Simulation summary

compound; space group; case; functional; calculated Eg [eV]; experiment
Lu2PbI2; R-3m; -2.25% biaxial strain in the (0001) plane; rVV10; 0.00; -
ZnTe; P6_422, hexagonal; +2.25% uniaxial strain along [0001], other dimensions held; DD-RSH-CAM; 1.34; unstrained ZnTe (F-43m): band gap = 2.26 eV